Au2ZnSnS4 (I-42m) (on the lattice of Ag2ZnSnS4) was studied in HSE06, where its calculated band gap equals 0.39 eV.
Hg5S2Se2Te (I-4m2) was studied in Stillinger-Weber (force field) (remark: without LO-TO splitting), where its highest zone-center phonon frequency equals 339 cm⁻¹.
tetragonal WPt₂Ni (I4/mmm) was studied in r²SCAN, where its density equals 18.69 g/cm³, its mean distance to the nearest neighbour equals 2.691 Å, its lattice constant a equals 3.806 Å, its lattice constant c equals 7.761 Å and its mean distance from the Pt site to its 12 nearest neighbours equals 2.709 Å.
Within r2SCAN+rVV10, rock-salt TiC (Fm3̄m) (-0.75% uniaxial strain along [001]) is found to have a volume of 10.0 Å³ per atom. In experiments on unstrained TiC (Fm-3m), the volume is 10.13 Å³/atom (diffraction).
Within r²SCAN, tetragonal MnBeZn₂O₄ (I4̄2m) (-0.8% uniaxial strain along [110]) is found to have a net magnetic moment of 0.62 μB per atom.
rhombohedral Ag₃CuS₂ (R3̄m) was studied in PET-OMat-S (machine-learned potential), where its elastic constant C44 equals 10.21 GPa, its Poisson's ratio (Hill average) equals 0.402, its longitudinal speed of sound in a polycrystal equals 3.452 km/s, its transverse speed of sound in a polycrystal equals 1.400 km/s and its elastic Debye temperature equals 161.5 K.
Within SOGGA, ScHfAg4 (P4/mmm) is found to have a density of states within about 0.2 eV of the Fermi level of 0.440 states/eV per atom.
Within rMS-RPBEl, tetragonal CsRb₃Se₂ (P4̄m2) is found to have a hole mass (harmonic mean over directions) of 2.816 m_e.